* Janus SnSSe: HSE06@PBE calculated band-gap energy 1.40 eV; vs experiment: SnSSe (alloy, P-3m1): band gap 1.59 eV (nanostructure, diffuse reflectance)